r2SCAN gives Hf2NiAl3 (P63/mmc) a lattice parameter a of 5.221 Å and a lattice parameter c of 8.164 Å. PBEsol predicts that ErNi2P2 (I4/mmm) has a lattice parameter a of 3.809 Å and a lattice parameter c of 9.303 Å. r2SCAN gives Ga₂SiS (I-42d) a lattice parameter a of 5.536 Å and a lattice parameter c of 11.24 Å. r2SCAN predicts that YAgSSe (P2₁) has a lattice parameter a of 4.185 Å, a unit-cell parameter b of 6.661 Å, a lattice parameter c of 6.663 Å, a theoretical density of 5.505 g/cm3, a mean nearest-neighbour distance of 2.667 Å and a conventional unit cell angle β of 91.05 degrees. r2SCAN gives BaLa₂Co (R3m) a lattice parameter a of 4.151 Å and a lattice parameter c of 29.97 Å. r2SCAN gives a substitutional silicon impurity at the aluminum site (SiAl) in MgSc₂Ru₄Al (P4/mmm) (1-in-4 replacement) a lattice parameter a of 4.397 Å, a lattice parameter c of 6.246 Å, a mean dopant-site bond length (CN = 8) of 2.594 Å and a relative change in mean atomic volume of -0.484 %. r2SCAN predicts that Sc substituting for Hf in HfRh3B (Pm-3m) (1 in 7) has a lattice parameter a of 4.096 Å, a mean dopant-site bond length (CN = 12) of 2.930 Å and a relative change in mean atomic volume of -0.039 %. PBEsol predicts that DyAl₃ (Pm-3m) has a lattice parameter a of 4.202 Å, a theoretical density of 5.449 g/cm3, a mean nearest-neighbour distance of 2.971 Å and a minimum atomic pair distance r_min of 2.971 Å. Experiment gives DyAl3 (phase not stated) a density of 5.267 g/cm³ (X-ray density). r2SCAN predicts that RuPtNi₂ (P4/mmm) has a lattice parameter a of 2.644 Å and a lattice parameter c of 7.142 Å. PBEsol predicts that FeRh₂Co (I-4m2) has a lattice parameter a of 3.639 Å, a lattice parameter c of 7.386 Å, a theoretical density of 10.88 g/cm3, a mean nearest-neighbour distance of 2.573 Å and a minimum atomic pair distance r_min of 2.573 Å. r2SCAN predicts that SrMoNiP₂ (I-4m2) has a lattice parameter a of 3.913 Å and a lattice parameter c of 12.14 Å. HSE06 gives alpha-tin monosulfide (Pnma) a lattice parameter a of 11.38 Å, a unit-cell parameter b of 3.962 Å and a lattice parameter c of 4.497 Å. Measurements on it find a = 11.19, b = 3.98, c = 4.33 Å (295 K, synchrotron powder XRD, on the paper's own axes).